First-principles data

| Crystal | Symmetry | Case | Functional | Remark | Result | measured |
|---|---|---|---|---|---|---|
| gold | Im-3m | - | RPBE | - | V/N 18.5 Å^3/atom | Au (Fm-3m): volume 16.96 Å³/atom (diffraction) |
| NbTaAsP | Imm2 | at 7.5 GPa | LDA | - | V/N 15.6 Å^3/atom | - |
| CoZnOTe | P3m1 | - | PBEsol | - | V/N 17.1 Å^3/atom | - |
| NiAs-type MoN | P63/mmc | - | LDA | - | density of states within about 0.2 eV of the Fermi energy 0.465 states/eV per atom; average Fermi velocity 6.977 10⁵ m/s | - |
| calcium dibromide | Pnnm | on the lattice of CaCl2 | PBEsol | - | electron band mass 0.69 m_e | - |
| Zn2CdO3 | P63mc | - | PBEsol | - | elastic stiffness constant C44 21.26 GPa | - |
| Ge9Si2C5 | Pm | - | PBEsol | - | density of states within about 0.4 eV of the Fermi energy 0.277 states/eV per atom | - |
| Bi3LaO8 | Cm | - | PBEsol | - | V/N 14.9 Å^3/atom | - |
| SnSiO4 | Cmmm | - | PBEsol | - | lowest optical phonon frequency at Γ (imaginary shown as negative) 134.8 cm^-1 | - |
| cubic strontium titanium trioxide | - | +2% biaxial strain in the (001) plane | PBEsol | - | V/N 12.1 Å^3/atom | unstrained SrTiO3 (Pm-3m): volume 11.85 Å³/atom (diffraction) |
| bismuth tellurium bromide | Pnma | - | PBEsol+D3 | - | hole effective mass (harmonic mean over directions) 1.491 m_e | - |
| AuCuSn2 | P-3m1 | +1.5% uniaxial strain along [1-100] | PBEsol | - | density of states within about 0.2 eV of the Fermi energy 0.321 states/eV per atom; strain energy 0.446 meV/atom; uniaxial tensile stress (negative in compression) 0.688 GPa | - |
| LaPdSb2 | P4/nmm | - | PET-OMat-S (machine-learned potential) | - | elastic stiffness constant C44 20.54 GPa; Poisson's ratio from the Hill-averaged bulk and shear moduli 0.322; polycrystalline longitudinal sound velocity 3.483 km s⁻¹; shear sound speed (polycrystalline) 1.784 km s⁻¹; ΘD (elastic) 200.9 K | - |
| MoW3O12 | Pmm2 | -0.75% biaxial strain in the (100) plane | PBEsol | - | strain energy 1.395 meV/atom; average in-plane normal stress (+ tensile, − compressive) -1.906 GPa | - |
| Fe5Co3 | Im-3m | - | PBEsol | - | E_f -0.03 eV per atom | - |
| BiInZnNi | P3m1 | +1.5% biaxial strain in the (0001) plane | PBEsol | - | density of states within about 0.2 eV of the Fermi energy 0.401 states/eV per atom; average Fermi velocity 8.044 10⁵ m/s; average in-plane normal stress (+ tensile, − compressive) 2.133 GPa | - |
| Ga2Al2P3As | Pm | - | PBEsol | - | electron band mass 0.35 m_e | - |
| nickel | Fm-3m | -0.75% biaxial strain in the (001) plane | SevenNet-0 (machine-learned potential) | - | strain energy 0.923 meV/atom; average in-plane normal stress (+ tensile, − compressive) -1.865 GPa | - |
| InScN2 | C2/m | +1.5% shear strain between [001] and [010] | HSEsol | - | calculated lowest direct band-gap energy E_dir 2.532 eV | - |
| AlGaMn4P4 | C2/m | - | PBE | - | E_f -0.23 eV per atom | - |
| SiGe | R3m | - | PBEsol | - | lattice parameter along the a axis 7.856 angstrom; unit-cell edge length c 9.630 angstrom; crystallographic density Dx 3.899 g/cm³; mean NN distance 2.388 angstrom; minimum first-shell distance around Ge 2.406 angstrom; largest Ge–ligand distance in the first coordination shell 2.442 angstrom | - |
| hexagonal diamond elemental silicon | - | - | SCC-DFTB (tight binding) | without LO-TO splitting | highest optical phonon frequency at Γ 508 cm^-1 | highest zone-centre phonon 516 cm⁻¹ (4-layer polytype, powder, Raman at room temperature) |
| Al2YLaO6 | R32 | - | PBEsol | without LO-TO splitting | highest optical phonon frequency at Γ 755 cm^-1 | - |
| stannic fluoride | I4/mmm | - | PBE+D3(BJ) | - | V/N 13.8 Å^3/atom | volume 13.01 Å³/atom (diffraction) |
| Fe5Co3Ni2 | P4/mmm | - | LDA | - | magnetization M 1.95 μ_B/atom | - |
| Nb5C2N3 | R-3m | at 4 GPa | PBEsol | - | density of states within about 0.2 eV of the Fermi energy 0.429 states/eV per atom | - |
| stannic sulfide | I4/m | - | PBE+D3(BJ) | - | lattice parameter along the a axis 13.06 angstrom; unit-cell edge length c 3.737 angstrom; crystallographic density Dx 3.811 g/cm³; mean NN distance 2.538 angstrom; d_min(Sn–any atom) 2.516 angstrom | SnS2 (berndtite, P-3m1): density 4.5 g/cm³ (synthetic) |
| Sn4S2TeSe | Pm | at 3 GPa | HSE06 | - | calculated lowest direct band-gap energy E_dir 0.914 eV | - |
| molybdenum(IV) telluride | - | two-dimensional structure | LDA (VWN) | - | density of states within about 0.2 eV of the Fermi energy 0.240 states/eV per atom | - |
| Zn7HgSe6Te2 | Amm2 | - | HSE06@PBE | - | calculated VBM–CBM gap 1.62 eV | - |
| Cu2CdMgO4 | P4mm | at 2.5 GPa | r²SCAN+rVV10 | - | V/N 11.9 Å^3/atom | - |
| Al4Se3S | P3m1 | -1.5% biaxial strain in the (0001) plane | HSE06 | - | calculated lowest direct band-gap energy E_dir 3.166 eV | - |